First-principles data

BEEF-vdW run on InGa2AlAs4 (I-42m, no. 121) finished: volume per atom = 25.4 A^3/atom
HSE12 run on RuTiAl (I4mm), +2.25% shear strain between [110] and [001] finished: D(E) averaged from about 0.2 eV below to about 0.2 eV above E_F = 0.144 states/eV per atom, spin polarization ratio near the Fermi energy = 99.65 %, maximum local spin moment = 0.710 Bohr magnetons
r2SCAN meta-GGA run on Zn5S2SeTe2 (Cm), +1% biaxial strain in the (001) plane finished: volume per atom = 23.8 A^3/atom
r2SCAN+rVV10 run on InSbGeTe4 (R3m, no. 160) finished: min. optical phonon freq. at Γ (imag. as negative) = 16.86 cm-1
HSE06+D3(BJ) run on Sb4Se4TeS (P2/m), -0.5% biaxial strain in the (001) plane finished: theoretical bandgap energy = 0.16 eV
PET-MAD-S 1.6 (machine-learned potential) run on Mg2AgGaS4 (I-42m) finished: formation energy per atom = -1.17 eV per atom
vdW-DF3-opt2 run on Ni2MoWGe4Si4 (C222) finished: D(E) averaged from about 0.4 eV below to about 0.4 eV above E_F = 0.698 states/eV per atom
HSE06 hybrid DFT run on Ba2WO5 (Pnma, no. 62) finished: theoretical lowest direct band-gap energy E_dir = 4.326 eV [expt.: band gap = 3.9 eV (powder, UV-vis diffuse reflectance)]